At the PET-MAD-S 1.6 (machine-learned potential) level, WMoP3Bi (space group Cm, #8) shows a shear modulus (VRH average) of 96.36 GPa, an E_VRH of 237.3 GPa, a ν_VRH of 0.231, an isotropic aggregate V_P of 5.404 km s⁻¹, a transverse sound velocity v_t of the polycrystalline aggregate of 3.196 km s⁻¹ and a θ_D from elastic constants of 409.4 K.
According to DFT (PBE), Hg2ZnTe3 (space group I-4m2, #119) (remark: doubtful) has a shear modulus (VRH average) of 14.34 GPa, an E_VRH of 38.20 GPa, an elastic modulus C11 of 57.44 GPa, an elastic modulus C12 of 24.27 GPa, an elastic modulus C13 of 31.65 GPa and an elastic modulus C33 of 50.75 GPa.
According to MACE-MPA-0 (machine-learned potential), Pb3HfZrNbO9 (space group P3m1) has a shear modulus (VRH average) of 35.47 GPa, an E_VRH of 96.96 GPa, an elastic modulus C11 of 206.5 GPa, an elastic modulus C12 of 97.76 GPa, an elastic modulus C13 of 81.14 GPa and an elastic modulus C33 of 167.2 GPa.
At the MACE-MPA-0 (machine-learned potential) level, NbC (space group P-6m2, #187) shows a shear modulus (VRH average) of 81.55 GPa, an E_VRH of 226.4 GPa, an elastic modulus C11 of 469.3 GPa, an elastic modulus C12 of 271.8 GPa, an elastic modulus C13 of 247.4 GPa and an elastic modulus C33 of 583.7 GPa. When NbC (Fm-3m) is measured, the shear modulus is 167 GPa (average shear modulus) and the Young's modulus is 429 GPa (polycrystal, 300 K, nanoindentation).